Calculated properties

[r²SCAN] FeB-type LaSi (Pnma) (remark: doubtful: it includes the strain energy of another functional's geometry): formation energy per atom = -0.8 eV per atom [experiment: formation enthalpy = -130 kJ/mol (298 K)]
[SevenNet-l3i5 (machine-learned potential)] orthorhombic cadmium manganese sulfide CdMnS2 (Pmn21): arithmetic mean of the Voigt and Reuss shear moduli = 12.41 GPa, modulus of elasticity (Hill average) = 34.75 GPa
[PBE+D3(BJ)] VS2 (P-3m1), Sb substituting for S, 5.56% Sb: density of states within about 0.4 eV of the Fermi energy = 0.608 states/eV per atom
[rev-vdW-DF2] trigonal GeBi2Sb2Te7 (P-3m1): lattice constant a = 4.348 Å, cell parameter along the c axis = 23.77 Å
[PBE] tetragonal zinc aluminum gallium selenide ZnAlGaSe4 (I-4): effective mass of electrons = 0.16 m₀
[r²SCAN] Ga2Al2N3P (P3m1), neutral Ga vacancy (4-fold site), 32-atom cell (remark: doubtful): density of states within about 0.4 eV of the Fermi energy = 0.208 states/eV per atom
[r2SCAN+D4] trigonal lanthanum indium nitride LaIn2N3 (P-3m1), neutral N self-interstitial, 24 atoms per supercell: maximum spin magnetic moment on a single atom = 0.163 μB
[PBE+D3(BJ)] WMoO4 (Cm): lattice constant a = 10.10 Å, unit-cell edge length b = 2.824 Å, cell parameter along the c axis = 4.892 Å, density = 8.294 g/cm³, average nearest-neighbor distance ⟨dNN⟩ = 2.035 Å, average distance between W and its 6 nearest neighbours = 2.037 Å
[PBE] monoclinic intermetallic Hf4AuAgAl6 (C2/m), neutral Al monovacancy (next to 2 Ag and 4 Al), 36 atoms per supercell: density of states within about 0.4 eV of the Fermi energy = 0.724 states/eV per atom
[r²SCAN] SnGe3 (P3m1), (11-20) surface, 4.2 Å film, hydrogen-capped: computed minimum direct energy gap = 3.141 eV
[r²SCAN] NaAlSi, (100) film, about 8 Å thick: conduction band minimum below the vacuum level = 3.2 eV
[PBE] triclinic InGa2Al3As3P3 (P1): effective mass of electrons = 0.12 m₀
[PBEsol] trigonal GaB2Al3As6 (P31m): hole effective mass mh* harmonically averaged over directions = 0.228 m₀, arithmetic mean of the Voigt and Reuss shear moduli = 52.01 GPa, modulus of elasticity (Hill average) = 129.6 GPa, maximum phonon frequency at Γ (simulation cell) = 607.3 cm⁻¹, energy of mixing ΔE_mix (reference states: GaAlAs2 and BAlAs2, both in space group P3m1) = -27.47 meV per atom
[HSEsol] trigonal thallium indium phosphide TlIn2P3(11-20) surface (P3m1), 8.4 Å thick film: computed minimum direct energy gap = 1.571 eV
[r²SCAN] trigonal scandium indium aluminum nitride ScInAlN3 (P3m1), Sn substituting for In, 1 out of 4 (remark: doubtful: it includes the strain energy of another functional's geometry): substitution energy E_sub = 1.5 eV
[PBE0@PBE] 2H-WSSe: computed band gap Eg = 1.9 eV [experiment: WSSe (P3m1): optical gap = 1.89 eV (film, 1 layer, 4 K, reflectance contrast and photoluminescence)]